sodium arsenide (space group Fm-3m, No. 225) / GW (G₀W₀@PBE) / computed E_g^dir 0.673 eV
rock-salt RbF (space group Fm-3m) / GW (G₀W₀@PBE) / computed E_g^dir 8.839 eV [measured: band gap = 10.3 eV (rock salt, mostly low-temperature values)]
GeSi2O6 (space group C222, No. 21) / PBEsol+SOC / computed E_g^dir 4.648 eV
vacancy-ordered double perovskite cesium hafnium chloride, (110) in-plane biaxial strain of +3%, no out-of-plane cell relaxation / DFT (PBEsol) / computed E_g^dir 4.174 eV [measured: unstrained Cs2HfCl6 (Fm-3m): optical gap = 5.6 eV (powder, photoluminescence excitation maximum of the intrinsic 375 nm emission)]
Zn2CdO3 (space group Cm, No. 8), +2.25% uniaxial deformation along [100], cell otherwise fixed / HSE06@PBE / computed E_g^dir 1.700 eV
AlBN2 (space group P3m1, No. 156), [11-20] axis strained uniaxially by -1% / DFT (PBEsol) / computed E_g^dir 4.941 eV
SnSiO4 (space group P2, No. 3), [100] axis strained uniaxially by +3% / DFT (PBEsol) / computed E_g^dir 2.098 eV
Ca2H2ClBr (space group P4mm, No. 99), -3% isotropic strain within the (001) plane / PBE+D2 / computed E_g^dir 3.878 eV